Compound  Symmetry  System  measured  Method  Remark  Computed band gap [eV]
Pb₂ZrTiO₆ (PZT 50/50)  P4mm  -3.6% (110) biaxial strain  -  r²SCAN  -  2.73
LiInSeTe  I212121  +1.5% biaxial strain in the (001) plane, other dimensions held  -  GGA-PBE  -  1.40
ZrSnS2Se2  -  sheet, +2% uniaxial strain along a shortest lattice vector, other dimensions held  -  optB88-vdW  doubtful: the cells may differ in a second way, such as a distortion that only some of them made, so their differences needn't come from the stated change  0.16
Pb₂NCl  R-3m  under 1 GPa pressure  -  GGA-PBEsol  -  0.00
NbAg  Pmma  with the lattice vectors of MoAg  -  r²SCAN  -  0.00
BaSrTi₂O₆ (BST50)  P4/mmm  -  BaSrTi2O6 (alloy, Pm-3m): band gap 3.46 eV (film, optical absorption edge)  HSE03  -  2.96
Co₂AsI  -  free-standing 2D crystal  -  HSE  -  0.00
Ta₄NbHfC₄  C2/m  with the lattice vectors of Ta₄NbVC₄  -  GGA-PBE  -  0.00
SrNi₂As₂  I4/mmm  -  band gap 0 eV (a metal, no gap)  revPBE  -  0.00
AgGaSeTe  P4mm  with the lattice vectors of InGaSeTe  -  r²SCAN  -  0.00
wurtzite zinc oxide  -  -1% [11-20] uniaxial strain  unstrained ZnO (P63mc): band gap 3.37 eV (powder, 10 K, photoluminescence)  GLLB-SC  -  2.21
K₂Al₃Ga₃  R3m  -  -  r²SCAN  -  0.00
WVS2Se2  P-6m2  +2% uniaxial strain along [1-100]  -  LDA  -  0.00
SnCdSSe  -  free-standing 2D crystal  -  HSE  -  1.04
KTlCl₂  P-3m1  -  -  GW (G0W0@PBE)  -  5.56
YGaAl₂N₄  Pmm2  with the lattice vectors of YScAl₂N₄  -  LDA  -  0.00
Ca2SbPO6  Fm-3m  at 4 GPa  -  LDA  -  2.05
SbSI (antimony sulfoiodide)  P2₁/m  -1.5% axial strain along [100] at fixed cross-section  unstrained SbSI (phase not stated): optical gap 1.88 eV (single crystal, light polarized parallel to spontaneous polarization, optical absorption)  HSE06@PBE  -  1.97
GdPt₄In  F-43m  +0.75% (001) biaxial strain  -  GGA-PBEsol  -  0.00
Zn2InAl3O8  R-3m  -  -  PBE0@PBE  -  5.27
Pb₂ZrSnO₆  I4mm  -  -  WC  -  2.27
Sc₂AsPO₈  I-4m2  -  -  GGA-PBE  -  4.25
ZnCrTe₂  Pmmm  -  -  GGA-PBE  not the ground state  0.00
KCs₃BrICl₂  P4/mmm  -  -  GLLB-SC  -  7.83
MgZn₃O₄  P1  Cm-type order, 42% pairs of dissimilar atoms  MgZn3O4 (alloy, P63mc): band gap 3.83 eV (film, optical absorption)  HSE06@PBE  -  3.12
GeHfO₄  Cmmm  -  -  rSCAN  -  2.00
Ti2CO2  I-4m2  -  -  WC  -  0.84
BiSbSe₃  -  free-standing 2D crystal, +4.8% equibiaxial in-plane strain  -  PBE0@PBE  -  1.12
Ti₃W₃C₅  Cm  -  -  WC  -  0.00
Mg₄Ga₂O₇  P6₃/mmc  under 4 GPa pressure  -  PBE0@PBE  -  5.04
Sb₂ScAlO₆  C2/m  -  -  GGA-PBEsol  -  1.52
HfZrTi₂N₄  Pmmm  +0.8% (010) biaxial strain  -  GGA-PBE  -  0.00